First-principles data

[DFT-PBEsol] orthorhombic NiCu6 (Fmmm, orthorhombic) (remark: doubtful: the cells may differ in a second way, such as a distortion that only some of them made, so their differences needn't come from the stated change): formation energy = 0.0 eV/atom
[DFT (LDA)] tetragonal ZnZr4In5 (P4/mmm, tetragonal) (remark: doubtful: it includes the strain energy of another functional's geometry): formation energy = -0.3 eV/atom
[mBEEF] orthorhombic TaMoIr2Co4 (Amm2, orthorhombic): formation energy = -0.3 eV/atom
[SCAN+rVV10] tetragonal FrK2NbO4 (I-42m, tetragonal) (remark: doubtful: it includes the strain energy of another functional's geometry): formation energy = -2.4 eV/atom
[DFT-r2SCAN] LiSbO3 (R-3c): formation energy = -1.8 eV/atom
[r2SCAN+rVV10] hexagonal Sn3SiC4 (P-6m2, hexagonal): formation energy = 1.1 eV/atom
[DFT-HSE06] NbCo6Ni5 (Cmmm) (remark: doubtful): formation energy = -0.1 eV/atom
[rev-vdW-DF2] trigonal NbWMoS6 (P3m1, trigonal) (remark: doubtful: it includes the strain energy of another functional's geometry): formation energy = -1.1 eV/atom
[optB88-vdW] Y2Zr2BiSb (Cmmm) (remark: doubtful: it includes the strain energy of another functional's geometry): formation energy = -0.7 eV/atom
[PBEsol+D3(BJ)] orthorhombic GeCl2F2 (Fdd2, orthorhombic) (remark: doubtful: it includes the strain energy of another functional's geometry): formation energy = -1.7 eV/atom
[DFT-r2SCAN] Cs2RbTaS2Se2 (Ccc2): formation energy = -1.4 eV/atom
[DFT-PBEsol] tetragonal CaCuSb2 (P4/nmm, tetragonal): formation energy = -0.5 eV/atom
[PET-OMat-S (machine-learned potential)] tetragonal Re4Fe2PtPd3 (P4mm, tetragonal): formation energy = 0.3 eV/atom
[DFT-r2SCAN] rhombohedral CsTmO2 (R-3m, rhombohedral): formation energy = -2.8 eV/atom
[optB88-vdW] Cu4AgGa (Cmmm) (remark: doubtful: it includes the strain energy of another functional's geometry): formation energy = 0.0 eV/atom
[DFT (LDA)] Sc3CoGa3Ge2 (P-62m): formation energy = -0.8 eV/atom
[DFT-r2SCAN] monoclinic TaNb2Cu2Al7 (Cm, monoclinic): formation energy = -0.3 eV/atom
[MACE-MPA-0 (machine-learned potential)] hexagonal BaMgSi (P63/mmc, hexagonal): formation energy = -0.3 eV/atom
[N12] Ni9AlSn2 (P4/mmm): formation energy = -0.4 eV/atom
[DFT-PBEsol] orthorhombic TiSiC2 (Pmc21, orthorhombic): formation energy = -0.1 eV/atom
[DFT-PBEsol] monoclinic Sn4S3Te (C2/m, monoclinic): formation energy = -0.4 eV/atom
[PBEsol+D3(BJ)] AuInSe2 (R-3m) (remark: doubtful: it includes the strain energy of another functional's geometry): formation energy = -0.2 eV/atom
[r2SCAN-L] L12 LuGa3 (remark: doubtful: it includes the strain energy of another functional's geometry): formation energy = -0.4 eV/atom; vs lab value: formation enthalpy = -209 kJ/mol (high-temperature direct synthesis calorimetry)
[DFT-HSE06] rhombohedral ScSbLa2O6 (R3, rhombohedral) (remark: doubtful: it includes the strain energy of another functional's geometry): formation energy = -3.0 eV/atom